DFT results

gaseous MoO(NH2)Cl3 / ωB97X-D3(BJ) / μ 4.81 D
Si(001)-(2×1)-Cl surface, reaction SiH4(g) + Cl* → SiH3* + HCl(g) (exchange with a surface group; the two bonds swap partners) at a surface Ge atom next to Ge, 2.36 nm² surface cell / RPBE//r2SCAN+rVV10 (remark: not checked against measurements) / energy of adsorption before reaction, with negative values for bound states 0.08 eV
B-doped SiGe (F-43m, 8.7×10²⁰ cm⁻³, 3.7% of Ge sites substituted), ordered alloy, neutral dopants in a periodic supercell, undoped r2SCAN lattice parameters, without SOC / DFT (r2SCAN) (remark: the same calculation in HSE06 missed its lab check) / Drude effective mass for an equal density of holes in the rigid bands of the undoped host 0.325 mₑ / unscreened plasma energy Ep for an equal density of holes in the frozen band structure of the undoped crystal 1.92 eV
tetragonal (P42/nmc) Hf0.5Zr0.5O2 with Yb on 18.8% of the cation sites and compensating vacancies on 4.69% of the O sites, stress-free, one quasi-random Hf13Zr13Yb6O61 cell / r2SCAN+rVV10 (remark: not checked against measurements; nearer to cubic than to tetragonal) / average ion-clamped dielectric constant ε∞ 4.73
pristine W(110), (cyclopentadienyl)tris(dimethylamido)hafnium adsorbed on a full inhibitor layer of 2,2,6,6-tetramethyl-3,5-heptanedione (enol) (bound by Hthd → C11H19O2* + ½ H2; 1.3 per nm²), less one molecule per cell,, 1.48 nm² supercell / transition-state theory on rev-vdW-DF2//r2SCAN+rVV10 (remark: not checked against measurements; with estimated vibrations) / Ea(molecular desorption, 250 °C) in the Arrhenius rate law 2.31 eV / lg(k_des/s⁻¹), molecular desorption, T = 150 °C -3.6 / lg(k_des/s⁻¹), molecular desorption, T = 250 °C 1.7 / lg(k_des/s⁻¹), molecular desorption, T = 350 °C 5.3
the reaction CHNCH* → HCN* + CH* on Si-terminated CoSi2(111) / RPBE//rev-vdW-DF2 / intrinsic activation energy of the surface step, from the adsorbed reactant 1.17 eV
aqueous conversion of [Ga(C3H10N2)(H2O)4]³⁺ (octahedral, singlet, ligand bound by 2 amine N) to [Ga(C3H11N2)(OH)(H2O)4]³⁺ (octahedral, singlet, ligand bound by 1 amine N, protonated at amine N), balanced by liquid water; ligand, in any protonation state: 1,3-diaminopropane / PBE0-D3(BJ)/SMD//B3LYP-D4 with no outer waters (remark: not checked against measurements) / standard-state Gibbs free energy change (25 °C) 7.4 kJ/mol
a 5-atom Ni cluster on bare θ-TaN(0001), ending in Ta, lowest form found, unreacted with the surface / RPBE (remark: the same calculation in r2SCAN+rVV10 missed its lab check) / binding energy per atom relative to isolated adatoms (positive = bound) 0.01 eV / reaction energy for cluster(N) → cluster(N−1) + isolated adatom, all adsorbed 0.14 eV / E_f/atom, referenced to the bulk metal -0.44 eV / Eb = (E_slab + n E_atom − E_cluster/slab)/n 4.57 eV / energy to split into supported clusters of 3 and 2 atoms 0.13 eV
neutral H atom interacting with a neutral Ta atom in vacuum, lowest unrestricted SCF solution located / scalar-relativistic r2SCAN / net number of unpaired electrons at 0.07 Å 6 / net number of unpaired electrons at 0.1 Å 6 / net number of unpaired electrons at 0.125 Å 6 / net number of unpaired electrons at 0.15 Å 6 / net number of unpaired electrons at 0.2 Å 6 / net number of unpaired electrons at 0.25 Å 6
Sigma 17 (530)[001] symmetrical tilt GB in carbon with the diamond structure / DFT (r2SCAN) (remark: from thin grains and few k-points, so it can be tenths of an eV off) / highest occupied level relative to the bulk valence band maximum -0.17 eV / lowest empty level referenced to the bulk CBM -0.69 eV
H_i at the (011) twin in C54 TiSi2, solute coverage of one atom per 1.13 nm², a < b < c setting / DFT-PBEsol (remark: not checked against measurements) / Rice-Wang change in work of separation per solute atom, solute at its most stable site on either fracture surface (negative if embrittling) -0.57 eV
freestanding (-111)-oriented monoclinic HfO2 (P21/c) thin film with a thickness of 6 cation layers, Hf-site Ba doping in the outermost metal layer, 1 Ba and 1 vacant O site per 44 Å² of film, uncapped / one-shot HSE06 on r2SCAN+rVV10 orbitals and geometries (remark: the same calculation in r2SCAN+rVV10 missed its lab check) / segregation energy from the film's middle (negative if favorable) -3.306 eV per Ba
pristine Mo(110), reaction Hacac → acac* + H* (by O-H scission; Hacac = acetylacetone (enol)), 1.12 nm² supercell / r2SCAN+rVV10 / Bader charge of the reacting Mo atom at the transition state 0.28 e / Bader charge of the reacting O atom at the transition state -1.11 e / Bader charge of the reacting H atom at the transition state 0.11 e
bare Cu(111), inhibitor layer of benzenethiol (bound by PhSH → C6H5S* + ½ H2), 1.48 nm² cell / r2SCAN+rVV10 (remark: this method missed its lab check on layers' densities and losses; the full layer is bonded otherwise than a lone molecule) / incremental reaction energy per molecule from 4.7 to 5.4 molecules per nm² -1.09 eV / incremental reaction energy per molecule from 5.4 to 6.1 molecules per nm² 2.75 eV
gas-phase dissociative electron attachment e⁻ + InH(OtBu) → InH⁻ + OtBu / ωB97M-V//ωB97X-D3(BJ) (remark: not checked against measurements) / thermodynamic threshold (T = 0 K) 1.64 eV
otherwise bare RuAl(110) surface with adsorbed acetylacetone enol, molecular adsorption, coverage 1.00 nm⁻² / r2SCAN+rVV10 / shortest C-Ru bond length between adsorbate and surface 2.16 Å / shortest O-Al bond length between adsorbate and surface 1.86 Å / shortest H-Ru bond length between adsorbate and surface 1.82 Å / maximum change in C–O bond length upon adsorption 0.142 Å / maximum change in C–H bond length upon adsorption 0.112 Å / largest change in carbon-carbon bond length on adsorption 0.052 Å
the intermediate in the aqueous cleavage of the Si-Si bond of SiH2(SiH3)-SiH3 (a cluster model of silicon) by H2F3⁻, 3 further explicit waters, etchant at 1 mol/L, associative path; at this point: adduct / B3LYP-D4/C-PCM / silicon–silicon separation along the bond to the leaving group 2.346 Å / silicon–fluorine distance in the new bond 1.935 Å / angle subtended at the central atom by the added group and the leaving group 90 degrees
amorphous SiO2 with 4.1 OH per nm², reaction O-H* + Hf(OtBu)4 → O-Hf(OtBu)3* + tBuOH (Hf(OtBu)4 = tetrakis(tert-butoxo)hafnium) at a full inhibitor layer of butylphosphonic acid (bound by BuPO3H2 + OH* → PC4H10O3* + H2O; 3.4 per nm²), less one molecule per cell,, 1.45 nm² cell, gas at 10 Pa / transition-state theory on ωB97M-V//r2SCAN+rVV10 (remark: not checked against measurements; from a constrained structure, not a true saddle; one patch of a glass that a learned potential made; the separated products may be too high; the slab has a lower form; with estimated vibrations) / log10 of the site-normalized net reaction rate in s⁻¹ at 150 °C, with competing channels neglected -12.4 / log10 of the site-normalized net reaction rate in s⁻¹ at 250 °C, with competing channels neglected -11.6 / log10 of the site-normalized net reaction rate in s⁻¹ at 350 °C, with competing channels neglected -11.1
half-Heusler BiAuCa / DFT-PBEsol (remark: without dispersion, so weakly bound layers or chains may lie too far apart) / length of lattice vector a 6.845 Å; vs experiment: a = 6.851 Å (diffraction)
monoclinic ZrO2, Pd_{Zr} center, global-minimum configuration found for each charge state / hybrid DFT (HSE06) (remark: not checked against measurements) / Ω_rel for q = -1 with EF at the valence-band maximum 2.1 Å3 / Ω_rel for q = -1 with EF at the conduction-band minimum 2.7 Å3
homogeneous gas reaction RuOF4 + SiH3 → RuOF3 + SiH3F (abstraction route) / ωB97X-D3(BJ) / Hirshfeld atomic charge of ruthenium in product 1 0.94 e / r_Si–F (new bond in product 2) 1.61 Å / MBO(Si–F) for the new bond in the second product 1.06 / Hirshfeld partial charge q(Si) in the second product 0.43 e
gaseous Cu(NH2), name: amidocopper / binary-encounter-Bethe (BEB) theory on Hartree-Fock orbitals with an ωB97M-V threshold (remark: not checked against measurements; Hartree-Fock's electronic state may differ from DFT's) / k_ion (Maxwellian electrons, kBT = 2 eV) 2.9e-16 m³/s / k_ion (Maxwellian electrons, kBT = 3 eV) 1.8e-15 m³/s / k_ion (Maxwellian electrons, kBT = 5 eV) 9.4e-15 m³/s / k_ion (Maxwellian electrons, kBT = 10 eV) 4.2e-14 m³/s
gas-phase bond fission of YCl3(AsH3) yielding YCl2(AsH3) + Cl / CCSD(T)//ωB97X-D3(BJ) (remark: not checked against measurements) / D_0 5.71 eV
surface-bound atomic hydrogen on ruthenium (0001), 1.7 H/nm², most stable site / rev-vdW-DF2 (remark: this method missed its lab check on pure metals) / hydrogen adsorption energy E_ads referenced to gas-phase 1/2 H2 (negative values are exothermic) -0.61 eV